First-principles data

triclinic Mg2ZnTeO6 [P1] | PBE0 | formation energy -1.9 eV per atom
orthorhombic Ba2LaVO6 [Cmc21] | PBEsol | volume 18 Å³ per atom
tetragonal TiWO2(PO4)2 [P4/n] | DD-r2SCANH with spin-orbit coupling | theoretical band gap 5.2 eV
cubic Ir2GaGe [Fm-3m] | PBEsol | density 15.52 g/cm³ | states at Fermi level 1.24 per eV per atom
rhombohedral Ca2PCl [R-3m] | HSE06 | theoretical least direct gap 2.55 eV
Y2Pd6B [P4/mmm] | PET-MAD, harmonic, on a structure that the potential relaxed and DFT didn't | lowest optical phonon at Γ (negative if imaginary) by a learned potential 23 cm⁻¹ | highest phonon at Γ without the LO shift by a learned potential 504 cm⁻¹ | lowest phonon among the waves that double the cell (negative if imaginary) by a learned potential 24 cm⁻¹ | most imaginary phonon (negative, or 0 if there is none) by a learned potential 0 cm⁻¹ | top of the phonon spectrum by a learned potential 602 cm⁻¹ | mean phonon frequency by a learned potential 160 cm⁻¹
Cs3Au3Sb2 [R-3m] | r2SCAN | electronic permittivity 7.30
hexagonal Sb2Se3 [P63mc] | r2SCAN+rVV10 (remark: without LO-TO splitting) | highest zone-center phonon frequency 246 cm⁻¹ [measured: Sb2Se3 (Pnma): highest zone-centre phonon = 213 cm⁻¹ (at 300 K, by Raman spectroscopy, on a single crystal)]
monoclinic Na3Cu4Se4 [P2/m] | PBEsol | volume 19 Å³ per atom
LiAg2Al [Fm-3m] | r2SCAN | density 6.68 g/cm³ | energy above competing phases -31 meV/atom | cohesive energy 2.95 eV/atom | states at Fermi level 0.26 per eV per atom
monoclinic SrGa2I4 [C2/m] | r2SCAN+rVV10 | largest Brillouin figure n⁷p²/ρv 6187.6 10⁻⁹ m² s/kg | change of the mean refractive index with pressure 122.81 10⁻³ per GPa | largest stress-optic coefficient 123.32 per TPa | largest acousto-optic figure of merit for longitudinal sound 549.6 10⁻¹⁵ s³/kg
triclinic Li2CuFeF6 [P1] | r2SCAN+U | density 3.89 g/cm³ | energy above competing phases 38 meV/atom
KCuO2 [Cmcm] | HSE06 | theoretical least direct gap 3.35 eV
monoclinic Pb2(CN2)S [C2/m] | r2SCAN+rVV10 | net magnetic moment 0.0 μB per atom
MgBe2Cl6 [C2/m] | HSE06 | theoretical band gap 7.3 eV
cubic La3Cu3Sb4 [I-43d] | r2SCAN | formation energy -1.0 eV per atom
cubic ScIrZn2 [Fm-3m] | PBEsol | volume 15 Å³ per atom
cubic NaTaO3 [Pm-3m] | rev-vdW-DF2 | density 6.72 g/cm³ | energy above competing phases 25 meV/atom [measured: NaTaO3 (Pnma): density = 7.127 g/cm³ (single crystal)]
orthorhombic TlF [Pbcm] | a calculation of effective masses (r2SCAN on HSE06's structure, without spin-orbit coupling) | mean hole mass 3.19 mₑ | density-of-states mass of the electrons 1.27 mₑ | electron mass in the lightest direction 0.42 mₑ | electron mass in the heaviest direction 0.58 mₑ | electrons' distance to the next band at their edge 0.02 eV | density-of-states mass of the holes 6.78 mₑ
tetragonal Ba2CaHg2 [I4/mmm] | r2SCAN | width of the hyperbolic range of photon energy 0.00 eV | chroma C* 4 | lightness L* 81 | redness a* 0.00 | yellowness b* 4 | least plasma energy over polarisations 2.24 eV
orthorhombic Cs2AgAuI4 [Amm2] | a learned potential, harmonic, on a structure that the potential relaxed and DFT didn't | lowest optical phonon at Γ (negative if imaginary) by a learned potential -27 cm⁻¹ | highest phonon at Γ without the LO shift by a learned potential 139 cm⁻¹ | lowest phonon among the waves that double the cell (negative if imaginary) by a learned potential -27 cm⁻¹ | most imaginary phonon (negative, or 0 if there is none) by a learned potential -27 cm⁻¹ | top of the phonon spectrum by a learned potential 144 cm⁻¹
cubic RbNaBr2 [Fd-3m] | r2SCAN+rVV10 | volume 32 Å³ per atom
tetragonal LiAlCl4 [I-4] | LDA | reflectance at 58.4 nm by TDDFT 5.7 % | reflectance at 30.4 nm by TDDFT 0.20 % | depth of absorption at 58.4 nm by TDDFT 14.5 nm | depth of absorption at 30.4 nm by TDDFT 496.8 nm | depth of absorption at 30.4 nm over that at 58.4 nm 34.3
trigonal NaRhSeS [P3m1] | r2SCAN | volume 19 Å³ per atom